Simulation summary

Compound; Space group; System; Functional; Remark; Result; experiment
Mg-Pt-Ag compound Mg4Pt2Ag; R-3m; Cu(Ag) defect, site fraction 1/4; TM; doubtful: it includes the strain energy of another functional's geometry; substitution energy 0.33 eV; -
Ti2PS2; R-3m; vanadium at the Ti position, site fraction 1/14; r2SCAN+D3(BJ); -; "lattice constant a 3.434 Å; lattice constant c 25.68 Å; mean distance from the doped site to its 6 nearest neighbours 2.439 Å; change in volume per atom -0.063 %"; -
rock-salt BaO; Fm-3m; -; AFQMC; -; cohesive energy 5.107 eV/atom; cohesive energy 241 kcal/mol (298 K)
Ag2ZnSiO4; Pc; -; r2SCANh; -; "calculated widest gap near the Fermi level 1.891 eV; calculated gap between filled and empty levels 1.891 eV"; -
Ba-Ca-Cu-Al compound BaCaCuAl; R3m; neutral V(Cu) defect, 28-atom supercell; PBEsol; -; density of states within about 0.4 eV of the Fermi level 0.951 states/eV per atom; -
ZnCr4C2P; P-6m2; -; r2SCAN; -; density of states within about 0.2 eV of the Fermi level 0.686 states/eV per atom; -
tin platinum selenide (Sn2PtSe6); R-3; two-dimensional (2D) nanosheet, number of layers: 1; HSE06; -; calculated smallest direct gap 2.260 eV; -
L12 TiPd3; Pm-3m; Au substituting for Ti, 1 in 8; optB88-vdW; doubtful; density of states within about 0.4 eV of the Fermi level 0.446 states/eV per atom; -
zirconium nitride (Zr8N7); C2/m; neutral N(i) defect, 30-atom supercell; BLYP; -; density of states within about 0.4 eV of the Fermi level 0.346 states/eV per atom; -
hafnium zirconium titanium oxide (Hf2ZrTiO2); C2/m; -; LAK; doubtful: it includes the strain energy of another functional's geometry; formation energy -1.86 eV per atom; -
Ti2PdZn; F-43m; Sc substituting for Ti (next to 4 Pd and 4 Ti), 1 in 16; PET-OMat-S (machine-learned potential); -; substitution energy -0.07 eV; -
copper niobium oxide (Cu3Nb2O8); P-1; (001) surface plane, 11.5 Å slab; PBEsol+DMFT; not the ground state; "largest lasting moment of a d shell in the paramagnet 0.906 μB; largest instantaneous moment of a d shell 0.969 μB"; -
CaNi4Sb2; P42/mnm; (100) surface, 3.8 Å film; PBEsol; -; surface energy 1.37 J/m²; -
D03 GaFe3; Fm-3m; Bi(Ga) defect, site fraction 1/8; BEEF-vdW; doubtful: it includes the strain energy of another functional's geometry; substitution energy 2.30 eV; -
(11-20) PbRaTeO6 surface; P312; 11.0 Å slab; PBEsol; doubtful: the cell isn't fully relaxed; electron affinity 5.36 eV; -
ZrMgGe2O7; C2; neutral V(O) defect (site 3 of 4), 33-atom supercell; LDA; -; "calculated widest gap near the Fermi level 3.515 eV; calculated gap between filled and empty levels 3.515 eV"; -
rubidium potassium copper phosphide (Rb3KCu2P2); Pm; Sr(K) defect, site fraction 1/6; WC; -; "calculated widest gap near the Fermi level 0.958 eV; calculated gap between filled and empty levels 0.000 eV"; -
scandium ruthenium germanide (Sc6Ru5Ge); Immm; -; PBEsol; -; lowest optical phonon at the zone centre (negative if imaginary) 88.35 cm⁻¹; -
Mg-Ga-Sn compound Mg4GaSn5; P4/mmm; (110) surface plane, 4.7 Å slab; LDA; -; work function 4.46 eV; -
Al4Hf8CN3; P-3m1; -; r2SCAN; -; "lattice constant a 3.198 Å; lattice constant c 28.49 Å"; -
Ru-Ni-Ga compound RuNi4Ga5; P4/mmm; -; PBEsol; without LO-TO splitting; highest zone-center phonon 239 cm⁻¹; -
copper silicide (Cu8Si); I4/mmm; (100) surface plane, 7.5 Å slab; PET-OMat-S (machine-learned potential); -; surface energy 1.61 J/m²; -
barium silver copper antimonide (BaAgCuSb2); P4/nmm; (100) surface plane, 9.4 Å slab; r2SCAN+D3(BJ); -; density of states within about 0.2 eV of the Fermi level 0.421 states/eV per atom; -
cesium lithium lead selenide (CsLiPbSe2); C2/m; -; r2SCAN; -; hole mass (harmonic mean over directions) 1.745 m_e; -
LaIrCoO6; P312; neutral Ir interstitial, 27-atom cell, from the pure elements; r2SCAN; -; formation energy 0.48 eV; -
(100) GaInAg2Se2Te2 surface; C2; 9.3 Å slab; r2SCAN+D4; doubtful: it includes the strain energy of another functional's geometry; surface energy 0.54 J/m²; -
molybdenum bromide (MoBr4); C2/m; Cl(Br) defect (site 1 of 3), site fraction 1/24; rVV10; -; "net spin moment of the cell 6 μB; largest spin moment on one atom 0.766 μB"; -
barium aluminum oxide (BaAl2O4); P6322; Pb(Al) defect, 25% Pb substitution; BLYP; -; "calculated widest gap near the Fermi level 2.482 eV; calculated gap between filled and empty levels 0.000 eV"; BaAl2O4 (P63): optical gap 6.5 eV (roughly, at 10 K, by ultraviolet excitation spectroscopy, on a powder)
Fe-Co-Pt-Ni compound Fe4Co2PtNi; P4/mmm; neutral Fe(Co) defect, supercell size: 32 atoms, reference: pure elements; MACE-MPA-0 (machine-learned potential); -; formation energy 0.12 eV; -
PbInClI2; Cmcm; -; r2SCAN+rVV10; -; volume 36.8 Å³ per atom; -
In7As2Sb5; P1; Ga(In) defect (site 1 of 7), site fraction 1/14; PBEsol; doubtful: it includes the strain energy of another functional's geometry; substitution energy -0.07 eV; -
Ca-Pt-Ni compound Ca3Pt2Ni7; R-3m; neutral V(Ni) defect (7-fold site), supercell size: 36 atoms, reference: pure elements; PET-OMat-S (machine-learned potential); -; formation energy 1.30 eV; -